Ga$_3$Al$_3$P$_5$As [Pmm2]
functional: DFT (PBE)
direction-averaged hole mass m$_h$ (harmonic mean): 0.272 mₑ
G$_{Hill}$: 47.65 GPa
E$_{Hill}$: 118.5 GPa
Poisson's ratio (Voigt–Reuss–Hill average): 0.244
empirically estimated Vickers hardness: 7.195 GPa

ordered W$_{0.25}$Mo$_{0.75}$N [P$\bar{6}$m2]
functional: r2SCAN meta-GGA
formation energy per atom: -0.5 eV/atom

ordered InSb$_{0.5}$As$_{0.5}$ [P$\bar{4}$m2], +3% biaxial strain in the (001) plane
functional: DFT-LDA
remark: doubtful
total energy per atom referenced to zero strain: 10.40 meV per atom

manganite (HMnO$_2$), +2.25% shear strain between [100] and [010]
functional: r2SCAN meta-GGA
direction-averaged hole mass m$_h$ (harmonic mean): 2.851 mₑ
maximum site-projected spin moment: 3.684 μ_B
total energy per atom referenced to zero strain: 0.950 meV per atom
shearing stress: 1.562 GPa

B20 MnSi [P213]
functional: DFT-LDA
electronic DOS in a window of about ±0.2 eV centered on the Fermi energy: 0.915 states/eV per atom
spin polarization around the Fermi energy: -12.90 %
maximum site-projected spin moment: 0.699 μ_B
observed: ordered moment 0.4 μB (cubic B20, for Mn, 0 K)

IrPdSi2 [Pmn21], -3% biaxial strain in the (001) plane
functional: DFT (PBEsol)
volume per atom: 14 Å³ per atom

W2S3Se, sheet, +0.5% uniaxial strain in its plane, at right angles to a shortest lattice vector
functional: r2SCAN meta-GGA
remark: doubtful
ionisation energy: 5.5 eV

rhombohedral SbI$_3$, +1% biaxial strain in the (0001) plane
functional: PBE+D3(BJ)
lowest Γ-point phonon frequency excluding acoustic modes (imaginary reported as negative): 35.92 cm^-1
mean clamped-ion dielectric constant: 7.451
long-wavelength index of refraction (isotropic average): 2.730
observed: unstrained SbI3 (R-3): electronic permittivity 4.4 (along c), refractive index 2.78 (at 589 nm, 298 K)

VPtSe4 [C2/m]
functional: optB88-vdW
electronic DOS in a window of about ±0.2 eV centered on the Fermi energy: 0.413 states/eV per atom
spin polarization around the Fermi energy: 60.66 %
maximum site-projected spin moment: 1.279 μ_B

ordered Mg$_{0.25}$Cd$_{0.25}$Zn$_{0.5}$S [P3m1], +1.5% uniaxial strain along [11-20], other dimensions held
functional: DFT (PBE)
effective mass of electrons: 0.17 mₑ

Ni$_3$PtSi$_4$ [Pm]
functional: DFT-LDA
electronic DOS in a window of about ±0.2 eV centered on the Fermi energy: 0.306 states/eV per atom

Pb$_2$TiSnO$_6$ [Pmm2], +0.5% biaxial strain in the (010) plane
functional: MACE-MPA-0 (machine-learned potential)
volume per atom: 14 Å³ per atom

YScIn$_2$N$_4$ [P4/mmm]
functional: PET-OMAD-S (machine-learned potential)
remark: without LO-TO splitting
highest phonon wavenumber at q = 0 (without LO–TO splitting): 572 cm^-1

B$_3$As$_2$Sb [P3m1], -2.4% uniaxial strain along [0001]
functional: DFT (PBEsol)
remark: without LO-TO splitting
highest phonon wavenumber at q = 0 (without LO–TO splitting): 722 cm^-1

InBNAs [Pmm2]
functional: DFT-LDA
volume per atom: 16 Å³ per atom

Ge$_2$ScSbTe$_5$ [Cm]
functional: DFT (PBEsol)
mean Sc-site bond distance (CN = 6): 2.933 Å

ZnIn$_4$GeN$_6$ [Cm]
functional: optB88-vdW
formation energy per atom: -0.1 eV/atom

Co$_3$Ag$_3$Sn$_2$ [Pmm2], -2% biaxial strain in the (100) plane
functional: DFT (PBE)
longest Sn bond length in the first coordination shell: 3.006 Å
relative change in the (100) interplanar spacing: 1.958 %

ordered CuAl$_{0.5}$Ga$_{0.5}$O$_2$ [P$\bar{3}$1m]
functional: DFT (PBEsol)
energy difference ΔE with respect to the P$\bar{3}$m1 ordered configuration: -2.907 meV per atom

Ga2AlSb3 [Imm2]
functional: HSE06@PBE
theoretical band gap E$_g$: 0.8 eV

ordered GaTe$_{0.5}$Se$_{0.5}$ [Fmmm], -0.5% biaxial strain in the (001) plane
functional: DFT (PBE)
volume per atom: 26 Å³ per atom

LuTe [P$\bar{6}$m2]
functional: PBE+D3(BJ)
theoretical band gap E$_g$: 0.0 eV

YScB$_4$N$_6$ [Cm]
functional: DFT (PBEsol)
volume per atom: 8 Å³ per atom

PtFeBO$_4$ [Pnma]
functional: PBE+U
cell parameter a: 7.128 Å
b: 6.302 Å
c-axis lattice parameter: 8.386 Å

BiSb$_3$Se$_3$Te$_3$, 2D slab, +2% uniaxial strain in its plane, at right angles to a shortest lattice vector
functional: PBE+D3(BJ)
total energy per atom referenced to zero strain: 2.199 meV per atom
uniaxial stress (tension positive): 1.134 N/m

NbAl$_5$ [P6$_3$22]
functional: r2SCAN meta-GGA
remark: doubtful
electronic DOS in a window of about ±0.4 eV centered on the Fermi energy: 0.475 states/eV per atom

MgVAsO$_6$ [Cm], +1.5% uniaxial strain along [001]
functional: DFT-LDA
effective mass of electrons: 2.70 mₑ

Au3Pd2Cu2Al2 [P3m1]
functional: SevenNet-0 (machine-learned potential)
volume per atom: 15 Å³ per atom

HfGeO$_4$ [Pmn2$_1$], at 20 GPa
functional: DFT (PBE)
volume per atom: 10 Å³ per atom
observed: HfGeO4 (I41/a) at ambient pressure: volume 10.34 Å³/atom (diffraction)

PtCrO$_2$ [R$\bar{3}$m]
functional: DFT (PBE)
remark: not the ground state
mean Fermi speed: 6.513 10⁵ m/s
maximum site-projected spin moment: 2.803 μ_B

CuPt-ordered In$_{0.5}$Ga$_{0.5}$As
functional: DFT (PBE)
relative energy vs. the P3m1 polymorph: -10.58 meV per atom

ordered In$_{0.5}$Al$_{0.5}$P$_{0.5}$Sb$_{0.5}$ [Pmm2], -1.5% biaxial strain in the (010) plane
functional: GLLB-SC
theoretical minimum direct band gap: 0.546 eV